[HSE06] zinc-blende aluminum antimonide, uniaxially strained by +3% along [001], zero transverse strain: calculated band gap E_g = 1.7 eV; vs lab value: unstrained AlSb (F-43m): band gap 1.6 eV (300 K)
[PBEsol] layered lithium cobalt oxide, -1% (10-10) biaxial strain (remark: doubtful): κ_L,c(300 K) = 7.882 W m-1 K-1; vs lab value: unstrained LiCoO2 (R-3m): thermal conductivity 4 W/(m K) (polycrystal, 280 K, steady-state)
[PBEsol] rock-salt strontium selenide in Fm-3m, at a pressure of 4 GPa: orientation-averaged phonon thermal conductivity at room temperature = 23.97 W m-1 K-1, mean κ_lat of the monoisotopic crystal at room temperature = 25.78 W m-1 K-1
[PBE] CaF2-type nickel disilicide, -0.75% strain applied along the [001] axis: atomic volume = 13 Å3/atom; vs lab value: unstrained NiSi2 (Fm-3m): volume 13.17 Å³/atom (diffraction)
[LDA] half-Heusler titanium cobalt antimonide in F-43m: calculated band gap E_g = 1.1 eV
[PBEsol] beta-BaCu2S2: a = 3.840 Å, c lattice constant = 12.41 Å, mass per unit volume = 5.965 g/cm³, mean nearest-neighbour (NN) spacing = 2.534 Å, shortest bond length from Cu to its first coordination sphere = 2.364 Å, longest center-to-vertex distance in the Cu coordination polyhedron = 2.364 Å; vs lab value: a = 3.91 Å
[PET-OMAD-S (machine-learned potential)] antiperovskite Sc3InC in Pm-3m (remark: without LO-TO splitting): highest Γ-point phonon frequency = 433 cm-1
[LDA] InOF in R-3m (remark: doubtful): harmonic mean of the directional hole effective masses = 3.316 m0
[HSE06@PBE] NaCl-type strontium telluride, -1% strain applied along the [001] axis: calculated direct band gap = 3.202 eV; vs lab value: unstrained SrTe (Fm-3m): smallest direct gap 3.6 eV (optical spectroscopy)
[RPBE] tetragonal Ti2WAl5 in P4/mmm: atomic volume = 16 Å3/atom
[PET-OMAD-S (machine-learned potential)] B3PN2 in Imm2: formation energy = -0.6 eV atom⁻¹
[PET-OMAD-S (machine-learned potential)] ZnSnP2 in I-42d, on the lattice of ZnSnAs2: bulk elastic modulus = 40 GPa; vs lab value: unstrained ZnSnP2 (chalcopyrite, I-42d): bulk modulus 69.4 GPa (298 K)